We ran B1WC on Ga4CO4 (space group I-4) (+1% uniaxial strain along [110]) and found that its theoretical E_gap is 3.4 eV. When Al3BAs4 (space group Amm2) is calculated with HSE06, the theoretical E_gap is 1.2 eV. When Ga2AlPAs2 (space group I-4m2) (+1.6% biaxial strain in the (001) plane) is calculated with HSE06, the theoretical E_gap is 1.9 eV. We ran HISS on MgHg4Te5 (space group I-4m2) and found that its theoretical E_gap is 0.8 eV. We ran rev-vdW-DF2 on rock salt calcia (space group Fm-3m) (-1.6% uniaxial strain along [110]) and found that its theoretical E_gap is 3.6 eV. Experimentally, unstrained CaO (Fm-3m) has a band gap of 7.0 eV. When Y3Co2Ga (space group P4/mmm) (-2.25% biaxial strain in the (001) plane) is calculated with AM05, the theoretical E_gap is 0.0 eV. We ran WC on ZrVAl2 (space group I4/mmm) (on the lattice of TiVAl2) and found that its theoretical E_gap is 0.0 eV. We ran ωB97X on SrSc2ZrO6 (space group P-3m1) and found that its theoretical E_gap is 10.0 eV. We ran r2SCAN+D3(BJ) on CuAlTe2 (copper aluminum telluride) (space group Pm) (at 0.5 GPa) and found that its theoretical E_gap is 1.0 eV. When CuAlTe2 (I-42d) at ambient pressure is measured, the band gap is 2.06 eV (approximate). When C5P4 (space group R3c) (at 1 GPa) is calculated with LDA, the theoretical E_gap is 2.2 eV. When ZrTaSi (space group Imma) is calculated with HSE06, the theoretical E_gap is 0.0 eV. We ran evGW@r2SCAN on ScAl5N6 (space group P-4m2) and found that its theoretical E_gap is 4.5 eV.